Calculated properties

hybrid DFT (HSE06) run on 4H-metallic silver, -2% uniaxial strain along [11-20] finished: theoretical band gap = 0.00 eV [observed: unstrained Ag (phase not stated): band gap = 0 eV (a metal, no gap)]
DFT (LDA) run on Hf3TeS5 in P31m finished: theoretical band gap = 0.66 eV
DFT (LDA) run on MgCuGaTe3 in Cm finished: energy of formation = -0.41 eV per atom
DFT (r2SCAN) run on AlC2Hf7N2 in Pmm2, at 4 GPa finished: longest distance from Hf to its first shell of neighbours = 2.365 Å, change in volume = -1.982 %
PET-MAD-S 1.6 (machine-learned potential) run on Ba6Bi3N2 (barium bismuth nitride) in I4/mmm, +1% uniaxial strain along [110] finished: energy relative to the unstrained cell = 0.559 meV/atom, uniaxial stress, positive in tension = 0.475 GPa
PET-OMat-S (machine-learned potential) run on Ni2Cu2Zn intermetallic in R-3m (remark: without LO-TO splitting) finished: top optical phonon = 276 cm⁻¹
PET-MAD-S 1.6+D3(BJ) (machine-learned potential) run on AgAlTe2 in I-42d, +3% biaxial strain in the (100) plane finished: volume = 30.6 Å³ per atom [observed: unstrained AgAlTe2 (I-42d): volume = 29.31 Å³/atom (diffraction)]
HSE06+D3 run on C30H36Br2N2O4 in P-1 finished: lattice constant b = 8.269 Å, lattice constant c = 18.26 Å, density = 1.556 g/cm³, mean distance to the nearest neighbour = 1.168 Å [observed: a = 4.681, b = 8.334, c = 18.206 Å (153 K, X-ray diffraction, on the paper's own axes)]
SevenNet-0 (machine-learned potential) run on TiNi3Ge2 (titanium nickel germanide) in P6_3/mmc, -1.6% uniaxial strain along [0001] finished: energy relative to the unstrained cell = 1.184 meV/atom, uniaxial stress, positive in tension = -1.899 GPa
vdW-DF3-opt2 run on beta-indium(II) selenide, started as P63/mmc finished: energy of formation = -0.48 eV per atom [observed: InSe (phase not stated): formation enthalpy = -120 kJ/mol]
MACE-MPA-0 (machine-learned potential) run on FePd2PtNi4 in Pm finished: energy of formation = -0.04 eV per atom
SevenNet-0 (machine-learned potential) run on BaPbTiSe4 (barium lead titanium selenide) in P2_1/m finished: energy of formation = -1.26 eV per atom
rVV10 run on C24H15F6O8SbS8 in P-1 finished: bulk modulus = 19 GPa
DFT (PBEsol) run on Hg5MgSeTe5 in P3m1, -0.75% uniaxial strain along [1-100] finished: volume = 33.2 Å³ per atom
SevenNet-l3i5 (machine-learned potential) run on Pb2SnZnTe4 (lead tin zinc telluride) in C2/m finished: lowest optical phonon at the zone centre (negative if imaginary) = -67.26 cm⁻¹
DFT (LDA) run on BiPS6Sn in R3, +1.5% biaxial strain in the (0001) plane finished: theoretical band gap = 0.40 eV